First-principles data

| formula | space group | case | theory | remark | result | experimental value |
|---|---|---|---|---|---|---|
| ZrNbN | P4/nmm | (100) surface, 8.2 Å film | DFT-r2SCAN | - | work function φ 3.18 eV | - |
| NiAgCu12Ge2 | #44 | - | BEEF-vdW | - | electronic density of states near the Fermi level (within about 0.4 eV) 0.329 states/eV per atom | - |
| Mg2Zn5O7 | #12 | indium dopant on a zinc site (In_Zn) (site 1 of 3), 1 in 15 | vdW-DF2 | doubtful: it includes the strain energy of another functional's geometry | energy of substitution 1.93 eV | - |
| MgCdS2 | #115 | (100) facet, 6.1 Å film | DFT-r2SCAN | - | conduction band minimum below the vacuum level 3.49 eV | - |
| Sr2AsI | #166 | - | DFT-HSE06 | - | calculated band gap Eg 2.21 eV | - |
| RbNaMg2P2 | #99 | neutral vacant sodium site (Va_Na), 24-atom cell | DFT-PBEsol | doubtful: the moment doesn't fit the electron count, so bands are partly filled on this k-mesh | net spin magnetisation per cell 0.604 Bohr magnetons; largest local spin magnetic moment μ_spin 0.061 Bohr magnetons | - |
| aureolin (K3CoN6O12) | - | neutral hydrogen at an interstitial site (H_i), 44-atom cell, from the pure elements | DFT-r2SCAN | - | ΔEf 0.59 eV | - |
| BaTl2S2 | R-3m | - | DFT-HSE06 | - | calculated band gap Eg 2.27 eV | - |
| Co2AgCu | #139 | (100) facet, 3.6 Å film | DFT-PBEsol | - | surface energy γ 1.66 J m-2 | - |
| Hf5Ti2C7 | #2 | neutral vacant hafnium site (Va_Hf) (site 3 of 3), 42-atom cell | vdW-DF3-opt2 | - | electronic density of states near the Fermi level (within about 0.4 eV) 0.257 states/eV per atom | - |
| TiPtGa | P63/mmc | - | TM | doubtful: it includes the strain energy of another functional's geometry | enthalpy of formation -0.85 eV atom⁻¹ | - |
| In2CdGa5Se6S2 | #8 | middle pair | r²SCAN+D3(BJ) | - | E_int of the pair (< 0 for attraction) 0.135 eV | - |
| Zr4AsN3 | #221 | - | DFT-PBEsol | doubtful: the cell and its end members may not have kept one structure | excess enthalpy over a mechanical mixture of Fm-3m ZrN and Fm-3m ZrAs 507.7 meV/atom | - |
| BaPd2SnSb | P-1 | Sr substituting for Ba, 1 in 6 | DFT-HSE06 | - | electronic density of states near the Fermi level (within about 0.4 eV) 0.411 states/eV per atom | - |
| La2ScAg | #99 | (110) facet, 5.0 Å film | DFT-PBEsol | - | work function φ 3.07 eV | - |
| RbO2F2 | C2/m | (010) surface, 4.4 Å film | v2-sregTM | - | electronic density of states near the Fermi level (within about 0.2 eV) 0.980 states/eV per atom | - |
| Cd3ZnSe3Te | #160 | chlorine dopant on a tellurium site (Cl_Te), 1 in 4 | DFT-PBEsol | - | energy of substitution -0.07 eV | - |
| ruthenium(IV) oxide | #12 | (110) facet, 9.0 Å film | DFT-r2SCAN | - | electronic density of states near the Fermi level (within about 0.2 eV) 0.470 states/eV per atom | - |
| Cu3AuIn8 | #89 | - | PET-MAD-S 1.6 (machine-learned potential) | - | cell volume per atom 20.1 Å³ per atom | - |
| Ru4Pt2CoNiAl8 | I4/mmm | - | OFR2 | - | magnetic moment 0.04 μ_B/atom | - |
| Ca3Bi2Sb | #193 | (10-10) facet, 7.2 Å film | SCAN+rVV10 | doubtful: it includes the strain energy of another functional's geometry | surface energy γ 0.73 J m-2 | - |
| Mo2VSe2Te4 | P3m1 | As substituting for Se (site 1 of 2), 1 in 8 | DFT-r2SCAN | doubtful: it includes the strain energy of another functional's geometry | energy of substitution 1.01 eV | - |
| Au2In | I4/mcm | - | GAM | - | electronic density of states near the Fermi level (within about 0.2 eV) 0.275 states/eV per atom | - |
| Co2Pt2NiAl5 | #38 | - | PBEsol+DMFT | - | max. long-lived d moment (PM state) 0.366 Bohr magnetons; max. d-shell μ_inst 1.364 Bohr magnetons; quasiparticle mass renormalisation 1.437 | - |
| Y4PtAu3 | #25 | - | r²SCAN+D3(BJ)+SOC | - | electronic density of states near the Fermi level (within about 0.4 eV) 0.610 states/eV per atom | - |
| Y3CuO6 | P-1 | (110) surface, 8.6 Å film | DFT-r2SCAN | - | calculated minimum direct energy gap 1.058 eV | - |
| alpha-cristobalite SiO2 | P41212 | (001) surface, 8.8 Å film | SCAN | doubtful: it includes the strain energy of another functional's geometry | surface energy γ 2.18 J m-2 | SiO2 (amorphous): mean surface energy = 0.259 J/m² (296 K, heat of solution) |
| LaTiPt2Zn | #119 | (100) facet, 6.0 Å film | DFT-r2SCAN | - | work function φ 3.59 eV | - |
| Ni4Cu | #139 | - | DFT-r2SCAN | - | magnetic moment 0.54 μ_B/atom | - |
| Zr8Bi | #139 | (001) facet, 4.2 Å film | SOGGA | - | work function φ 3.56 eV | - |
| K5CoSeO2 | #123 | antimony dopant on a selenium site (Sb_Se), 1 in 4 | DFT-HSE06 | - | net spin magnetisation per cell 9 Bohr magnetons; largest local spin magnetic moment μ_spin 1.876 Bohr magnetons | - |
| Y5Sn3 | I4/mcm | - | optPBE-vdW | doubtful: it includes the strain energy of another functional's geometry | enthalpy of formation -0.72 eV atom⁻¹ | Y5Sn3 (P63/mcm): formation enthalpy = -582.4 kJ/mol (calorimetry) |